First-principles data

- Mg4S3Te (Cm): PET-MAD-S 1.6 (machine-learned potential) formation enthalpy -1.48 eV per atom
- TaMoCN (R3m): PBEsol formation enthalpy -0.56 eV per atom
- HfSeTe, freestanding sheet, +2.4% in-plane biaxial strain: r²SCAN (remark: doubtful) E<sub>vac</sub> − E<sub>VBM</sub> 5.33 eV
- cubic BTO, -2.4% [110] uniaxial strain: rigid-ion Morse (force field) V/N 12.7 Å^3/atom; vs lab value: unstrained BaTiO3 (Pm-3m): volume = 13.14 Å³/atom (298 K, diffraction)